1. Sc2Ti2CBi2 [No. 139]: r2SCAN elastic stiffness C11 158 GPa, elastic stiffness C12 36.8 GPa, elastic stiffness C13 29.0 GPa, elastic stiffness C33 176 GPa, elastic stiffness C44 28.5 GPa, elastic stiffness C66 52.3 GPa
2. MgPd6Cu5 [No. 65]: r2SCAN Pd 4d partial density of states at the Fermi level per eV per Pd atom 0.15, Cu 3d partial density of states at the Fermi level per eV per Cu atom 0.15
3. Hf6CuSn2 [No. 189]: r2SCAN imaginary dielectric function ε2 (interband only) at 0.5 eV 48, imaginary dielectric function ε2 (interband only) at 0.75 eV 29, imaginary dielectric function ε2 (interband only) at 1 eV 19, imaginary dielectric function ε2 (interband only) at 1.25 eV 20, imaginary dielectric function ε2 (interband only) at 1.5 eV 19, imaginary dielectric function ε2 (interband only) at 2 eV 20
4. Zr4In2CO [No. 164]: r2SCAN (remark: metallic, and in good metals electrons carry most of the heat) PBEsol Wiedemann-Franz electronic thermal conductivity κel at room temperature 12 W m⁻¹ K⁻¹, B/G 1.89, speed of sound (longitudinal) 5.57 km s⁻¹, transverse sound velocity 3.10 km s⁻¹, average speed of sound 3.45 km s⁻¹, Debye temperature 393 K, minimum lattice contribution to the thermal conductivity 0.96 W m⁻¹ K⁻¹
5. SrCaZr8(PO4)12 [No. 2]: r2SCAN Sr-site Vzz -11.9 ×10²¹ V/m², (Vxx − Vyy)/Vzz at the Sr site 0.07, Sr quadrupolar coupling constant CQ (absolute value) 88.1 MHz, highest NQR transition frequency for Sr 14.7 MHz, Ca-site Vzz -4.59 ×10²¹ V/m², (Vxx − Vyy)/Vzz at the Ca site 0.11
6. VPt2Au [No. 123]: r2SCAN ⟨μ_spin(V)⟩ including induced moments 1.35 μB
7. Se2F [No. 1]: r2SCAN+rVV10 avg. Bader charge (Se) 0.34 e, avg. Bader charge (F) -0.68 e
8. Bi2ZnNiO6 [No. 14]: r2SCAN+U Bi-site Vzz -17.2 ×10²¹ V/m², (Vxx − Vyy)/Vzz at the Bi site 0.47, Bi quadrupolar coupling constant CQ (absolute value) 175 MHz, highest NQR transition frequency for Bi 28.7 MHz, Zn-site Vzz 3.26 ×10²¹ V/m², (Vxx − Vyy)/Vzz at the Zn site 0.46
9. TlAg2CaF8 [P2/m]: HSE06 calculated lowest direct bandgap 0.31 eV
10. Au4InSn2Bi [No. 139]: r2SCAN maximum ρλ over the transport axes 9.72 ×10⁻¹⁶ Ω m²
11. Li7Mg [No. 225]: r2SCAN Mg-site Vzz 0.00 ×10²¹ V/m²
12. FrCe2Br8 [P-1]: r2SCAN+U first-neighbor distance r(Ce–Br) 2.75 Å, first-neighbor distance r(Fr–Br) 3.71 Å
13. CaMnO(AsO4) [No. 19]: r2SCAN+U avg. Bader charge (Ca) 1.66 e, avg. Bader charge (Mn) 1.85 e, avg. Bader charge (As) 2.80 e, avg. Bader charge (O) -1.26 e
14. CaLa8Ir4 [No. 12]: r2SCAN plasma frequency ωp 1.88 eV, RMS Fermi velocity 2.48 ×10⁵ m/s, ρ0 × λ 37.4 ×10⁻¹⁶ Ω m², minimum plasma frequency 1.68 eV, Drude plasma energy (maximum over directions) 2.08 eV, resistivity–mean free path product along the best axis 32.2 ×10⁻¹⁶ Ω m²
15. NaScGe2O6 pyroxene: r2SCAN B0 82 GPa [experimental value: bulk modulus = 79 GPa (single crystal, single-crystal X-ray diffraction in a diamond-anvil cell)]
16. IrF4 [No. 64]: r2SCAN+rVV10 E_above_hull 43 meV/atom, crystal binding energy relative to isolated atoms 3.78 eV/atom, density 7.34 g cm⁻³, SOC-corrected formation energy -1.585 eV/atom, E_coh (SOC) 3.67 eV/atom
17. Chevrel-phase PbMo6Se8: r2SCAN imaginary dielectric function ε2 (interband only) at 0.5 eV 6.9, imaginary dielectric function ε2 (interband only) at 0.75 eV 9.1, imaginary dielectric function ε2 (interband only) at 1 eV 5.0, imaginary dielectric function ε2 (interband only) at 1.25 eV 2.8, imaginary dielectric function ε2 (interband only) at 1.5 eV 6.8, imaginary dielectric function ε2 (interband only) at 2 eV 11
18. FeNiZn2 [No. 123]: r2SCAN μ_0M_s 0.61 T, spin polarization ratio at the Fermi level -28 %
19. ZrCo3B2 [No. 166]: r2SCAN imaginary dielectric function ε2 (interband only) at 0.5 eV 48, imaginary dielectric function ε2 (interband only) at 0.75 eV 41, imaginary dielectric function ε2 (interband only) at 1 eV 37, imaginary dielectric function ε2 (interband only) at 1.25 eV 37, imaginary dielectric function ε2 (interband only) at 1.5 eV 35, imaginary dielectric function ε2 (interband only) at 2 eV 25
20. BaPd2In2 [No. 129]: r2SCAN Ba-site Vzz -0.44 ×10²¹ V/m², (Vxx − Vyy)/Vzz at the Ba site 0.00, Ba quadrupolar coupling constant CQ (absolute value) 2.51 MHz, highest NQR transition frequency for Ba 1.26 MHz
21. C14H10 [P21]: r2SCAN+rVV10 hydrostatic pressure coefficient of the energy gap -139 meV/GPa, calculated derivative of the band gap with respect to ln V 1.50 eV, calculated V(∂Eg^dir/∂V) 1.50 eV, B 10.8 GPa
22. Ir2B3 [C2/m]: r2SCAN electronic density of states at the Fermi level N(EF) 0.30 per eV per atom
23. LiLaPaN3 [No. 63]: r2SCAN shifted to the HSE06 gap refractive index for 589 nm light polarised parallel to the a-axis 3.06, real part of the refractive index for E ∥ b at 589 nm 2.84, c-axis refractive index at 589 nm 2.72
24. Ca2Pd3AuIn2 [No. 156]: r2SCAN (remark: metallic, and in good metals electrons carry most of the heat) B/G 2.78, speed of sound (longitudinal) 3.76 km s⁻¹, transverse sound velocity 1.86 km s⁻¹, average speed of sound 2.08 km s⁻¹, Debye temperature 225 K, minimum lattice contribution to the thermal conductivity 0.55 W m⁻¹ K⁻¹
25. Fr2VAs2 [No. 72]: r2SCAN+rVV10 net magnetization 0.00 μB per atom
26. C31H41ClCuN5O [No. 1]: HSE06 calculated lowest direct bandgap 3.10 eV, calculated electronic band gap Eg with SOC included 3.05 eV
27. K3AuO3 [No. 14]: r2SCAN heat of formation -1.16 eV/atom
28. SrAu2BiSb [P21/m]: r2SCAN+rVV10 heat of formation -0.56 eV/atom
29. Pr2Co12P7 [No. 174]: r2SCAN Pr 5d partial density of states at the Fermi level per eV per Pr atom 0.37, Co 3d partial density of states at the Fermi level per eV per Co atom 0.46, P 3p partial density of states at the Fermi level per eV per P atom 0.21
30. Sr2CuTaO6 [No. 12]: r2SCAN elastic stiffness C44 73.1 GPa, elastic stiffness C55 34.5 GPa, elastic stiffness C66 46.6 GPa, elastic stiffness C15 -32.0 GPa, elastic stiffness C25 -24.9 GPa, elastic stiffness C35 -43.3 GPa
31. Ca2Co12As7 [No. 174]: r2SCAN μ_0M_s 0.34 T, spin polarization ratio at the Fermi level 19 %
32. Ba2AgZn4Al3 [No. 115]: r2SCAN heat of formation -0.23 eV/atom